We ran PBEsol on Ba₈La (I4/mmm) and found that its volume is 53.7 Å³/atom.
We ran SOGGA on CScSnZr (P-3m1) and found that its density of states within about 0.4 eV of the Fermi level is 0.389 states/eV per atom.
We ran r²SCAN on Pd substituting for Al (PdAl) in AlN₃Ti₄ MAX phase (Pd doping level: 25%) and found that its lattice constant a is 2.979 Å, its lattice constant c is 23.34 Å, its mean distance from the doped site to its 12 nearest neighbours is 2.872 Å and its change in volume per atom is -0.366 %.
When AgAl₄Ni₃ (P4/mmm) is calculated with PBEsol, the density of states within about 0.4 eV of the Fermi level is 0.353 states/eV per atom.
We ran r²SCAN on AgLa (Pnma) and found that its density is 7.159 g/cm³, its mean distance to the nearest neighbour is 3.084 Å, its lattice constant a is 7.739 Å, its lattice constant b is 4.961 Å, its lattice constant c is 5.963 Å and its mean distance from Ag to its 9 nearest neighbours is 3.195 Å.
We ran HSE06 on the (001) surface of Au₄Ba₃Cu₂ (C2/m) (slab thickness = 8.7 Å) (remark: doubtful: it includes the strain energy of another functional's geometry) and found that its surface energy is 0.45 J/m2.
When Sb substituting for Mg (SbMg) in orthorhombic magnesium silicon nitride (Sb doping level: 12.5%) is calculated with PBEsol, the net spin moment of the cell is 1 μB and the largest spin moment on one atom is 0.193 μB.
We ran optB86b-vdW on the (010) surface of SrSiO₃ (strontium metasilicate) (Pna2₁) (slab thickness = 16.9 Å) and found that its calculated band gap is 3.66 eV.
As measured, Al2O3 (phase not stated) has a band gap of 8.8 eV (direct). We ran DD-r²SCANH on Al2O3 (Pm) and found that its calculated widest gap near the Fermi level is 8.638 eV and its calculated gap between filled and empty levels is 8.638 eV.
We ran PET-OMat-S (machine-learned potential) on vanadium substituting for Nb in C₅NbSi₃W (P3m1) (1 out of 4) and found that its substitution energy is -0.39 eV.
Experimentally, TiCoSn (F-43m) has a volume of 18.08 Å³/atom (diffraction). We ran r²SCAN+rVV10 on TiCoSn (Pnma) and found that its volume is 16.7 Å³/atom.
When Ag₆CaSr (Pmm2) is calculated with HSE06 (remark: doubtful: it includes the strain energy of another functional's geometry), the formation energy is -0.17 eV/atom.